Hf3Nb5Ru4 (space group I4/mmm), ε_[001] = +1%, uniaxial
functional: r2SCAN
electronic density of states near the Fermi level (within about 0.4 eV): 0.701 states/eV per atom
strain energy per atom: 0.445 meV/atom
uniaxial stress σ (positive in tension): 1.108 GPa

ScGaAl3As5 (space group Imm2)
functional: LDA
V/N: 23.2 Å3/atom

Cd2HgS2Te (space group P3m1)
functional: PBEsol
bulk modulus B_0: 52 GPa

CaTiV2O8 (space group I-4m2)
functional: PBEsol
ΔH_f: -2.66 eV per atom

L12 PdCu3 (space group Pm-3m)
functional: r2SCAN
V/N: 12.4 Å3/atom
observed: volume 12.56 Å³/atom (diffraction)

Sr2Cu3Sn (space group R-3m)
functional: PET-OMat-S (machine-learned potential)
ΔH_f: -0.14 eV per atom

Ca3PBr3 (space group Pm-3m), -1.5% uniaxial strain along [001], other dimensions held
functional: PBEsol
remark: without LO-TO splitting
top zone-centre optical mode: 250 cm-1

Al3AsSb2 (space group P3m1), ε_biax = -0.8% in the (0001) plane
functional: MS0
V/N: 27.2 Å3/atom